Hf₂Mn₃Ir (R-3m), under biaxial strain of -1% in the (11-20) plane by DFT (r2SCAN) (remark: not the ground state) => cell volume per atom 15.8 Å³ per atom
V₂Cr₃ (I4/mmm), under biaxial strain of -0.5% in the (110) plane by MACE-MPA-0 (machine-learned potential) => cell volume per atom 12.3 Å³ per atom
CsMg₄PAs₂ (P4/mmm), at p = 3 GPa by r2SCAN+D3(BJ) => cell volume per atom 23.7 Å³ per atom
Sr2CuO2F2 (I4/mmm) by DFT (r2SCAN) => cell volume per atom 14.1 Å³ per atom
CaYPdAg (F-43m) by OFR2 => cell volume per atom 22.0 Å³ per atom
MgScInAl (Pmmm) by OFR2 => cell volume per atom 19.8 Å³ per atom
Hf₃Ti₃Fe₄Ni₂ (I4/mmm) by DFT-PBEsol => cell volume per atom 13.9 Å³ per atom
MgHfIrRh (F-43m) by DFT (r2SCAN) => cell volume per atom 15.9 Å³ per atom
InGa₂Al₂As₅ (R3m) by DFT (r2SCAN) => cell volume per atom 23.9 Å³ per atom
InBSb2 (P-4m2), -1% uniaxial strain along [100] by vdW-DF-cx => cell volume per atom 26.0 Å³ per atom
alpha-PbO2-type SnO2 (Pbcn) by DFT (r2SCAN) => cell volume per atom 11.9 Å³ per atom; vs experimental value: SnO2 (P42/mnm): volume 11.92 Å³/atom (diffraction)
SnPtS₂Te₂ (P2/m), -2.4% [100] uniaxial strain by optB88-vdW => cell volume per atom 26.1 Å³ per atom